r2SCAN+rVV10 predicts that AlB2-type ZrB2 in P6/mmm has a bulk modulus B of 246 GPa. In experiments on it, the bulk modulus is 240.1 GPa (single crystal, 300 K, rectangular parallelepiped resonance). B3LYP gives inverse spinel NiFe2O4 in Imma a bulk modulus B of 187 GPa. In the lab, NiFe2O4 (Fd-3m) shows a bulk modulus of 187.7 GPa (polycrystal, 298 K, adiabatic). PBE+U predicts that delafossite CoPdO2 in R-3m has a bulk modulus B of 202 GPa. When CoPdO2 (R-3m) is measured, the bulk modulus is 224 GPa (3-layer polytype, powder, high-pressure XRD to 10 GPa). HSEsol gives tetragonal BaWO4 a bulk modulus B of 65 GPa. When it is measured, the bulk modulus is 57 GPa (scheelite, powder x-ray diffraction under pressure).